When scandium nickel telluride (Sc2Ni2Te) (space group P-6m2, #187) (with the lattice vectors of Y2Ni2Te) is calculated with DFT (r2SCAN), the density of electronic states g(E) within roughly 0.2 eV on either side of the Fermi level is 0.981 states/eV per atom, the degree of spin polarisation around EF is -14.32 % and the maximum atom-resolved spin moment is 0.475 μ_B.

When hafnium titanium rhodium phosphide (Hf3TiRh4P4) (space group P-43m, #215) is calculated with EV93, the linear birefringence (e-ray index minus o-ray index) is 0.000.

When Mg2Cd2SeS3 (space group Pmm2, #25) is calculated with DFT (r2SCAN), the density ρ is 4.720 g/cm3, the average nearest-neighbor distance is 2.662 Å, the lattice parameter a is 3.820 Å, the unit cell dimension b is 5.400 Å, the cell length c is 7.652 Å and the average distance from S to its 6 nearest neighbors is 2.694 Å.

We ran DFT-PBEsol on ordered Ba0.5Sr0.5Te (space group R-3m, #166) ([11-20] axis strained uniaxially by +1.5%) and found that its E_strained − E_unstrained is 1.058 meV/atom and its axial stress under uniaxial loading (tensile positive) is 0.583 GPa.

When Hg2PbGeP4 (space group I-4, #82) is calculated with PET-OMat-S (machine-learned potential), the c44 is 36.26 GPa, the Voigt-Reuss-Hill Poisson ratio ν_VRH is 0.296, the longitudinal wave speed cL in a polycrystal is 3.724 km s⁻¹, the speed of sound (shear waves, polycrystal) is 2.003 km s⁻¹ and the Debye temperature from elastic constants is 226.1 K.

When MgCdHg2Te4 (space group P-42m) is calculated with DFT-PBEsol (remark: doubtful: the gap is so narrow that the bands may be inverted), the hole eff. mass (directional harmonic avg.) is 0.082 m₀.

We ran PET-MAD-S 1.6 (machine-learned potential) on gallium indium aluminum nitride (Ga4InAl2N7) (space group R3m, #160) and found that its minimum optical phonon frequency ω_min at the Γ point (imaginary modes negative) is 74.20 1/cm, its average κL at room temperature is 6.053 W/(m·K), its 300 K lattice thermal conductivity (LTC) transverse to the c axis is 6.288 W/(m·K), its κL along the c axis at room temperature is 5.582 W/(m·K) and its mean κ_lat of the monoisotopic crystal at room temperature is 6.069 W/(m·K).

We ran hybrid DFT (HSE06) on A15 V3Pt (space group Pm-3n) (+0.8% biaxial strain in the (001) plane) and found that its theoretical band-gap energy is 0.0 eV. In the lab, unstrained V3Pt (A15, Pm-3n) shows a band gap of 0 eV (a metal, no gap).

We ran DFT (LDA) on trigonal GeSb4Te7 ([1-100] axis strained uniaxially by +0.8%) (remark: without LO-TO splitting) and found that its highest Γ-point phonon frequency is 171 1/cm.

When BaSeBr (space group Immm) (-4.5% uniaxial strain along [010]) is calculated with DFT (r2SCAN), the atomic volume is 36 Å³ per atom.

We ran r2SCAN+rVV10+SOC on MoCo2 (space group Cmcm) (at 5 GPa) and found that its density of electronic states g(E) within roughly 0.2 eV on either side of the Fermi level is 0.990 states/eV per atom.

When wurtzite BP ([0001] axis strained uniaxially by +0.8%) is calculated with hybrid DFT (HSE06), the theoretical band-gap energy is 1.8 eV. In experiments on unstrained BP (F-43m), the band gap is 2.0 eV (300 K).

When 2H-SiC (space group P63mc, #186) (uniaxial [11-20] strain of +1%, laterally clamped) is calculated with hybrid DFT (HSE06), the theoretical smallest valence-to-conduction band gap at the same k-point is 4.999 eV. Measurements on unstrained SiC (3C, F-43m) find a smallest direct gap of 6.0 eV (298 K).

We ran PET-OMat-S (machine-learned potential) on the Ba-Mg compound Ba5Mg (space group P4/mmm, #123) and found that its minimum optical phonon frequency ω_min at the Γ point (imaginary modes negative) is 27.99 1/cm.

When Ga2NP (space group R3m, #160) ([1-100] axis strained uniaxially by +1%) is calculated with DFT-PBEsol, the cell length c is 17.46 Å, the density ρ is 4.902 g/cm3, the average nearest-neighbor distance is 2.064 Å, the distance from phosphorus to the closest atom in its first coordination shell is 2.254 Å, the maximum distance from P to its first-shell neighbors is 2.345 Å and the average transverse strain is -0.274 %.

We ran DFT-PBEsol on In4NAs3 (space group P3m1, #156) (under 3 GPa) and found that its density of electronic states g(E) within roughly 0.2 eV on either side of the Fermi level is 0.100 states/eV per atom.